formula & symmetry & system & expt. & functional & remark & result \\
\hline
Y2C3N6 & C2/m & (001)-plane biaxial strain: -1.5% & - & PBEsol & - & computed smallest direct gap 2.511 eV \\
Rb2Ag2SeTe & P-6m2 & -3% biaxial strain in the (10-10) plane, other dimensions held & - & ωB97X & - & computed smallest direct gap 4.815 eV \\
gurimite (barium orthovanadate) & - & uniaxial ε_[1-100] = +1.5%, ε_⊥ = 0 & unstrained Ba3V2O8 (R-3m): band gap 3.8 eV (powder, diffuse reflectance) & PBE0 & - & computed smallest direct gap 6.300 eV \\
wurtzite beryllium telluride & P63mc & (0001)-plane biaxial strain: +2.4% & unstrained BeTe (F-43m): smallest direct gap 4.1 eV (298 K) & HSE06 & - & computed smallest direct gap 3.215 eV \\
SrMg2Bi2 & I4/mmm & +2% biaxial strain in the (001) plane, other dimensions held & - & GW (G0W0@r²SCAN) & doubtful: the step to a band edge, which was taken from another method's bands, may not hold here & computed smallest direct gap 0.534 eV \\
Ca2AsI & R3m & - & - & vdW-DF3-opt1 & - & computed smallest direct gap 1.875 eV \\
CuGePS & R3m & [1-100], [11-20] shear strain component = +1.12% & - & HISS & doubtful & computed smallest direct gap 1.154 eV \\
BaAl2O4 (barium aluminum oxide) & P6322 & uniaxial ε_[0001] = +3%, ε_⊥ = 0 & unstrained BaAl2O4 (P63): band gap 5.8 eV (approximate) & PBEsol+D3(BJ) & - & computed smallest direct gap 4.038 eV \\
YGaF6 & Fm-3m & (001)-plane biaxial strain: -1% & - & DD-r²SCANH & - & computed smallest direct gap 13.18 eV \\
ordered Ga0.25Al0.75P0.75Sb0.25 & Cm & - & - & r²SCAN-L & - & computed smallest direct gap 0.568 eV \\
otavite (cadmium(II) carbonate) & R-3c & at p = 6 GPa & - & r2SCAN & - & computed smallest direct gap 4.562 eV \\
Al3P2As & C222 & at 4.5 GPa & - & HSE06 & - & computed smallest direct gap 2.094 eV \\
Te2As2S & R-3m & - & - & HSE06+D3 & - & computed smallest direct gap 1.058 eV \\
BeZnTe2 & P-4m2 & uniaxial strain ∥ [110]: +0.8% & - & HSE06 & - & computed smallest direct gap 2.811 eV \\
ScSn2NbO6 & Amm2 & - & - & HSE06 & - & computed smallest direct gap 3.355 eV \\
CaMg2P2 & P-3m1 & - & - & HSE06 & - & computed smallest direct gap 3.207 eV \\
ordered GeS0.5Te0.5 & R-3m & - & - & GW (G0W0@r²SCAN) & - & computed smallest direct gap 0.304 eV \\
SnO2 & Pbca & +1% biaxial strain in the (001) plane & unstrained SnO2 (tetragonal, P42/mnm): band gap 3.6 eV & CAM-B3LYP & doubtful: this method may have relaxed the cell to another structure than the given one & computed smallest direct gap 5.380 eV \\
BiInSb2S6 & Cm & at p = 8 GPa & - & HSE06+D3(BJ) & - & computed smallest direct gap 1.028 eV \\
1T-stannic selenide & P-3m1 & [11-20], [0001] shear strain component = +2.25% & unstrained SnSe2 (CdI2 type, P-3m1): smallest direct gap 1.97 eV (single crystal, 77 K, allowed direct transitions, optical absorption edge) & HSE06+D3 & - & computed smallest direct gap 1.953 eV; energy relative to the unstrained cell 0.249 meV/atom; shear stress 0.132 GPa \\
Ca2CN2O & R-3m & - & - & r²SCAN50 & - & computed smallest direct gap 8.452 eV \\
ordered Cd0.25Hg0.25Zn0.5S & Cm & at p = 4 GPa & - & MS0 & - & computed smallest direct gap 1.481 eV \\
In2BP3 & I-4m2 & uniaxial ε_[001] = +3%, ε_⊥ = 0 & - & HSE06 & - & computed smallest direct gap 1.038 eV \\
ordered GaSe0.5S0.5 & R3m & +2% equibiaxial strain in (0001), other strain components zero & - & HSE06+D3(BJ) & - & computed smallest direct gap 1.835 eV \\